Computed values

At the LDA level, zirconium orthogermanate [I41/a] (biaxial ε_∥ = +0.8%, (100) plane) shows a volume of 10 Å³/atom. Experimentally, unstrained ZrGeO4 (I41/a) has a volume of 10.41 Å³/atom (diffraction).